DFT results

| Formula | Symmetry | System | experimental value | Functional | Result |
|---|---|---|---|---|---|
| GeNi2SiTi2 | R3m | platinum atom occupying a nickel lattice site (next to 1 Ge, 3 Si and 4 Ti), 1 in 8 | - | DFT-HSE06 | calculated largest spacing between adjacent energy levels near the Fermi level 0.746 eV; calculated gap between the highest occupied and lowest unoccupied levels 0.746 eV |
| AlAs3In3Sb | Pm | neutral aluminum-on-indium antisite (next to 4 As), 32-atom cell | - | evGW@r²SCAN | calculated largest spacing between adjacent energy levels near the Fermi level 0.505 eV; calculated gap between the highest occupied and lowest unoccupied levels 0.505 eV |
| As7BrCuPS7 | P2_1/c | - | - | HSE06+D3(BJ) | calculated largest spacing between adjacent energy levels near the Fermi level 2.562 eV; calculated gap between the highest occupied and lowest unoccupied levels 2.562 eV |
| BH3Na | P-1 | neutral boron self-interstitial, 60-atom cell | - | DFT-HSE06 | calculated largest spacing between adjacent energy levels near the Fermi level 2.543 eV; calculated gap between the highest occupied and lowest unoccupied levels 2.241 eV; total spin magnetic moment of the cell 1 Bohr magnetons; maximum atom-resolved spin moment 0.073 Bohr magnetons |
| Ga2Te5 | I4/m | Mn substituting for Te (4-fold site), 1 in 20 | Ga2Te5 (I4/m): smallest direct gap = 1.36 eV (film, optical absorption corrected for scattering) | DFT-HSE06 | calculated largest spacing between adjacent energy levels near the Fermi level 1.347 eV; calculated gap between the highest occupied and lowest unoccupied levels 1.347 eV; total spin magnetic moment of the cell 5 Bohr magnetons; maximum atom-resolved spin moment 4.717 Bohr magnetons |
| BiSb2ScTe6 | R3m | zinc atom occupying a bismuth lattice site, 1 in 4 | - | DFT-PBEsol | calculated largest spacing between adjacent energy levels near the Fermi level 0.471 eV; calculated gap between the highest occupied and lowest unoccupied levels 0.000 eV |
| cubic O7V2Zr | Pa-3 | - | optical gap = 2.05 eV (ceramic, 298 K, UV-vis absorption) | DFT-HSE06 | calculated largest spacing between adjacent energy levels near the Fermi level 4.051 eV; calculated gap between the highest occupied and lowest unoccupied levels 4.051 eV |
| CdGa4O7 | C2/c | Si substituting for Ga (site 2 of 2), 1 in 8 | - | DFT (LDA) | calculated largest spacing between adjacent energy levels near the Fermi level 2.047 eV; calculated gap between the highest occupied and lowest unoccupied levels 0.000 eV |
| ordered CdS0.5Te0.5 | Cm | - | - | DFT-HSE06 | calculated largest spacing between adjacent energy levels near the Fermi level 1.361 eV; calculated gap between the highest occupied and lowest unoccupied levels 1.361 eV |
| S3Zr | P2_1/m | nickel atom occupying a zirconium lattice site, 1 in 8 | undoped S3Zr (ZrSe3 type, P21/m): optical gap = 2.08 eV (single crystal, indirect exciton gap, E perpendicular to b, optical absorption) | DFT (LDA) | calculated largest spacing between adjacent energy levels near the Fermi level 0.571 eV; calculated gap between the highest occupied and lowest unoccupied levels 0.327 eV |
| As2In3P | P3m1 | neutral vacancy on the arsenic sublattice (site 1 of 4), 48-atom cell | undoped As2In3P (alloy, F-43m): band gap = 0.7 eV (0 K, transmission edge and photoluminescence) | DFT-HSE06 | calculated largest spacing between adjacent energy levels near the Fermi level 0.236 eV; calculated gap between the highest occupied and lowest unoccupied levels 0.000 eV |
| ordered ZnS0.75Te0.25 | Amm2 | neutral vacancy on the sulfur sublattice (site 1 of 2), 32-atom cell | - | DFT-HSE06 | calculated largest spacing between adjacent energy levels near the Fermi level 1.831 eV; calculated gap between the highest occupied and lowest unoccupied levels 1.831 eV |
| Cd5B3O9Cl | Cm | neutral O vacancy (site 3 of 5), 36-atom cell | - | evGW@r²SCAN | calculated largest spacing between adjacent energy levels near the Fermi level 3.524 eV; calculated gap between the highest occupied and lowest unoccupied levels 3.524 eV |
| CdMgO5Zn3 | Cm | - | - | DFT-HSE06 | calculated largest spacing between adjacent energy levels near the Fermi level 2.347 eV; calculated gap between the highest occupied and lowest unoccupied levels 2.347 eV |
| GeMgO8P2 | C2/m | neutral magnesium-on-germanium antisite, 48-atom cell | - | r²SCAN+D3(BJ) | calculated largest spacing between adjacent energy levels near the Fermi level 4.041 eV; calculated gap between the highest occupied and lowest unoccupied levels 0.418 eV |
| BaTiO3 | Amm2 | - | BaTiO3 (P4mm): band gap = 3.1 eV (powder, diffuse reflectance) | DFT-HSE06 | calculated largest spacing between adjacent energy levels near the Fermi level 3.747 eV; calculated gap between the highest occupied and lowest unoccupied levels 3.747 eV |